{"compound": "HfTeO₅", "space_group": "Pnma", "method": "DFT-PBE", "volume [Å³/atom]": 19.3}
{"compound": "ordered Sc₀.₅In₀.₂₅Al₀.₂₅N", "space_group": "P3m1", "method": "HSEsol", "calculated smallest direct gap [eV]": 2.647}
{"compound": "Hf₃P₂", "space_group": "Pnma", "method": "DFT-PBEsol", "lattice constant a [Å]": 10.09, "lattice constant b [Å]": 3.554, "lattice constant c [Å]": 9.759, "expt.": "a = 10.128, b = 3.571, c = 9.868 Å (293 K, diffraction, on the paper's own axes)"}
{"compound": "HfWO₄", "space_group": "Cmmm", "system": "niobium at the tungsten position, 1 in every 4 substituted", "method": "DFT-PBEsol", "remark": "doubtful", "density of states within about 0.4 eV of the Fermi level [states/eV per atom]": 0.545}
{"compound": "Sr₂NbTiO₆", "space_group": "P4/mmm", "method": "DFT-PBE", "calculated band gap [eV]": 0.00}
{"compound": "CoNiGeSi (110)", "space_group": "Pmm2", "system": "t_film = 8.9 Å", "method": "DFT-r2SCAN", "mean distance to the nearest neighbour [Å]": 2.321, "distance between the film's outermost nuclei [Å]": 6.857, "shortest distance between two atoms [Å]": 2.223}
{"compound": "AuCuSn2", "space_group": "P3m1", "system": "Li substituting for Cu (site 3 of 3), 1 in 9", "method": "MACE-MPA-0 (machine-learned potential)", "substitution energy [eV]": -0.37}
{"compound": "AlAsN2O", "space_group": "Cc", "system": "(010) surface, 11.6 Å film", "method": "DFT-PBEsol", "electron affinity [eV]": 4.21}
{"compound": "ordered Sn₀.₅Si₀.₅O₂", "space_group": "C222₁", "method": "MACE-MPA-0+D3(BJ) (machine-learned potential)", "formation energy [eV/atom]": -2.24}
{"compound": "tantalum tetratelluride (TaTe₄)", "space_group": "P4/mcc", "method": "DFT-PBEsol", "lattice constant a [Å]": 6.487, "lattice constant c [Å]": 6.776, "density [g/cm³]": 8.051, "mean distance to the nearest neighbour [Å]": 2.862, "shortest distance between two atoms [Å]": 2.862, "expt.": "a = 6.51, c = 6.81 Å (powder X-ray diffraction)"}
{"compound": "Rb4MoSe3S", "space_group": "R3m", "method": "PET-OMat-S (machine-learned potential)", "transverse speed of sound in a polycrystal [km/s]": 1.366, "elastic Debye temperature [K]": 135.2}
{"compound": "Zn2PI", "space_group": "R3m", "system": "sheet, 1 layer", "method": "PBE+D3(BJ)", "mean distance to the nearest neighbour [Å]": 2.408, "height between the outermost atoms [Å]": 3.812, "lattice constant a [Å]": 4.044}